Sm3OsO7 (Cmcm): calculated and measured properties

### Volume
| source | value | notes |
|---|---|---|
| r2SCAN | 13.51 Å³/atom | calculated |
| experiment | 13.45 Å³/atom | diffraction |